First-principles data

In experiments on PbCl2 (Pnma), the band gap is 4.86 eV (orthorhombic, 5 K, from n=1 and n=2 excitons, assumed hydrogenic, exciton series). HSE06@PBE predicts that cotunnite (lead(II) chloride) in Pnma has a theoretical band gap of 4.76 eV. In experiments on bulk HfO2 (monoclinic, P21/c), the band gap is 5.8 eV. DFT-PBEsol predicts that the (010) surface of monoclinic HfO2 in P21/c (5.2 Å film) (remark: doubtful: the cell's symmetry or starting geometry may have kept it from a lower structure) has a theoretical band gap of 2.05 eV. HSE03 gives Sc₃AlN₄(010) surface in C2/m (7.7 Å thick) a theoretical band gap of 1.45 eV. DFT-r2SCAN predicts that CaGe(001) surface in Cmcm (15.7 Å thick) has a theoretical band gap of 0.00 eV. PBE+D3(BJ) predicts that a sheet of C2As2Te in P-3m1 (2 layers) has a theoretical band gap of 0.00 eV. DFT-r2SCAN gives SnGeBi₄Te₈ in C2/m a theoretical band gap of 0.74 eV. HSE06@PBE predicts that bismuth chloride (BiCl₃) in Pm3̄m has a theoretical band gap of 1.71 eV. As measured, GeSe (Pnma) has a band gap of 1.26 eV (nanostructure, 4 layers, diffuse reflectance). HSE06@PBE gives a sheet of α-GeSe in Pnma (3 layers) a theoretical band gap of 1.37 eV. As measured, InGa3N4 (alloy, P63mc) has a band gap of 2.55 eV (film, 105 nm, 295 K, optical transmission). HSE06@PBE predicts that InGa₃N₄ in Cm has a theoretical band gap of 2.18 eV. HSE03 predicts that PbSnSSe in R3m has a theoretical band gap of 0.32 eV. HSE06@PBE gives a (101̄0) surface slab of zinc sulphide (ZnS) (thickness ≈ 10 Å, Se substituted for the outermost S) a theoretical band gap of 2.76 eV. DFT-PBE gives CoNiGeSi(001) surface in P2₁/m (11.9 Å thick) a theoretical band gap of 0.00 eV.